Calculated properties

1. K2InH2(BH4) in P21/m: r2SCANh theoretical bandgap energy 1.69 eV
2. orthorhombic aluminum orthoborate (AlBO3) in Pbca: r2SCAN meta-GGA cell volume per atom 7.7 Å³/atom; vs expt.: AlBO3 (R-3c): volume = 7.91 Å³/atom (diffraction)
3. Ca2RhH5 in P4/nmm: r2SCAN meta-GGA partial charge on hydrogen from Bader analysis -0.48 e
4. URh2Sn in I4/mmm: r2SCAN meta-GGA formation energy -0.56 eV atom⁻¹
5. tetragonal Mn6Pt9Ga4 in P4/mmm: r2SCAN meta-GGA energy gain of the most stable altermagnetic configuration over the lowest non-altermagnetic one 5.5 meV per magnetic atom, average AM spin splitting 0.203 eV, largest altermagnetic band splitting 1.00 eV, spin polarisation of the current along its most favourable direction 15 %
6. tetragonal Ba2TmNbO6 in I4/m: DFT (PBE) (remark: 4f levels left out) theoretical bandgap energy 3.11 eV
7. LaNiO3 in Pnma: r2SCAN+U cell volume per atom 11.4 Å³/atom; vs expt.: LaNiO3 (R-3c): volume = 11.25 Å³/atom (diffraction)
8. Bi2Al5Se8Br5 in P3m1: r2SCAN+D4 ρ 4.63 g/cm3, decomposition energy (negative if stable) 31 meV atom⁻¹